Computed values

2H-tungsten ditelluride | rVV10 | cell volume per atom: 26.8 Å³ per atom
ZrNbCN (space group R3m), +1% biaxial strain in the (0001) plane | GGA-PBE | cell volume per atom: 12.0 Å³ per atom
scandium tantalate (ScTaO$_{4}$) (space group No. 119) | MACE-MPA-0 (machine-learned potential) | cell volume per atom: 13.5 Å³ per atom
CGeSi$_{4}$ (space group No. 156) | rSCAN (remark: doubtful: it includes the strain energy of another functional's geometry) | formation energy: 0.36 eV/atom
silver orthovanadate (Ag$_{3}$VO$_{4}$) (space group No. 2), +3% biaxial strain in the (001) plane | PET-OMAD-S (machine-learned potential) | cell volume per atom: 14.4 Å³ per atom; vs lab value: unstrained Ag3VO4 (C2/c): volume = 14.58 Å³/atom (100 K, diffraction)
Ta<sub>2</sub>ScLaO<sub>8</sub> (space group P2) | SevenNet-l3i5+D3(BJ) (machine-learned potential) | cell volume per atom: 12.9 Å³ per atom
RuNbO$_{4}$ (space group No. 65), +0.8% uniaxial strain along [100] | GGA-PBE | net magnetic moment μ: 0.17 μB/atom
CdZnSeTe (space group No. 156), -0.8% uniaxial strain along [11-20] | GGA-PBEsol | cell volume per atom: 28.0 Å³ per atom
Al$_{2}$CS (space group No. 160) | GGA-PBE | calculated VBM–CBM gap: 0.91 eV
Mg$_{2}$SnGeO$_{6}$ (space group No. 146) | GGA-PBEsol | orientationally averaged effective hole mass (harmonic average): 2.045 m₀
argutite (germanium dioxide), at 4.5 GPa | GGA-PBE (remark: doubtful; without LO-TO splitting) | maximum zone-center phonon frequency (no LO-TO splitting): 830 cm⁻¹; vs lab value: GeO2 (rutile, P42/mnm) at ambient pressure: highest zone-centre phonon = 870 cm⁻¹ (single crystal, nonpolarized backscattering Raman)
zinc-blende CdTe (space group F-43m), +0.5% uniaxial strain along [111] | PET-OMAD-S+D3(BJ) (machine-learned potential) (remark: without LO-TO splitting) | maximum zone-center phonon frequency (no LO-TO splitting): 154 cm⁻¹; vs lab value: unstrained CdTe (F-43m): highest zone-centre phonon = 141 cm⁻¹ (Raman scattering)
Sc$_{4}$InAl$_{3}$N$_{8}$ (space group No. 12), +1% uniaxial strain along [100] | PET-OMat-S (machine-learned potential) | strain energy per atom: 0.796 meV atom⁻¹ | tension-positive uniaxial stress: 2.356 GPa
Ag6GeMoS8 (space group Pm) | r2SCAN+rVV10 | electron band mass: 0.98 m₀
WIr$_{3}$ (space group No. 221) | GGA-PBEsol | crystal density: 21.97 g/cm^3 | ⟨d$_{NN}$⟩: 2.729 Å | cell parameter a: 3.859 Å | ⟨d⟩ from the W site to its 12 NNs: 2.729 Å
PbHgSe2 (space group P-6m2), at 0.5 GPa | optB88-vdW | cell volume per atom: 34.6 Å³ per atom
InAlPAs (space group No. 25) | WC | calculated lowest direct bandgap: 1.098 eV
Ca3Zn6As3BiP2 (space group P31m), +0.8% uniaxial strain along [11-20] | PET-OMAD-S+D3(BJ) (machine-learned potential) | strain energy per atom: 0.424 meV atom⁻¹ | tension-positive uniaxial stress: 0.862 GPa
TiMoN2O2 (space group C2/m), +1% biaxial strain in the (010) plane, other dimensions held | GLLB-SC | electron band mass: 1.22 m₀
TiCr$_{3}$Al$_{2}$C$_{2}$ (space group No. 156), +2.4% uniaxial strain along [11-20] | GGA-PBEsol | cell volume per atom: 11.5 Å³ per atom
BiSbI (space group No. 8) | PBE+D3(BJ) | crystal density: 7.316 g/cm^3 | ⟨d$_{NN}$⟩: 2.951 Å | cell parameter a: 19.68 Å | b-axis lattice constant: 4.276 Å | lattice parameter c: 13.05 Å | interaxial angle β in the conventional cell: 130.8 °
HfSnS4 (space group Cmmm), at 3 GPa | MACE-MPA-0 (machine-learned potential) | cell volume per atom: 22.1 Å³ per atom
Fe$_{9}$Pt$_{2}$Co (space group No. 123) | GGA-PBE | cell volume per atom: 12.6 Å³ per atom
Co$_{3}$Ni$_{4}$Cu (space group No. 156) | MACE-MPA-0 (machine-learned potential) | Voigt–Reuss–Hill shear modulus: 84.19 GPa | E$_{Hill}$: 220.2 GPa | C$_{11}$: 329.5 GPa | C$_{12}$: 154.1 GPa | C$_{13}$: 101.7 GPa | C$_{33}$: 345.5 GPa
HfTiTaN3 (space group P-3m1) | DFT-LDA (remark: doubtful: it includes the strain energy of another functional's geometry) | formation energy: -1.92 eV/atom
Li$_{2}$IBr (space group No. 123) | revPBE | calculated VBM–CBM gap: 4.57 eV
Cd$_{2}$ZnTe$_{3}$ (space group No. 119), -1% biaxial strain in the (001) plane | MACE-MPA-0 (machine-learned potential) | cell volume per atom: 34.1 Å³ per atom
bismuth scandate (BiScO$_{3}$) (space group No. 161), -1.5% biaxial strain in the (0001) plane | PET-MAD-S 1.6 (machine-learned potential) | cell volume per atom: 13.4 Å³ per atom; vs lab value: unstrained BiScO3 (C2): volume = 13.73 Å³/atom (diffraction)
Sn$_{8}$S$_{2}$Se$_{5}$Te (space group No. 6), on the lattice of Ge8S2Se5Te | rev-vdW-DF2 | ⟨d$_{NN}$⟩: 2.707 Å | average first-shell bond length around the Sn site: 2.733 Å
WMoAsP (space group No. 25), +4.5% uniaxial strain along [010] | GGA-PBEsol | N(E) within ~0.4 eV of E$_{F}$: 0.543 states/eV per atom
SrGa$_{2}$Al$_{2}$ (space group No. 12) | GGA-PBE | cell volume per atom: 22.2 Å³ per atom
Ce$_{3}$Tl (space group No. 221) | GGA-PBEsol | cell volume per atom: 26.1 Å³ per atom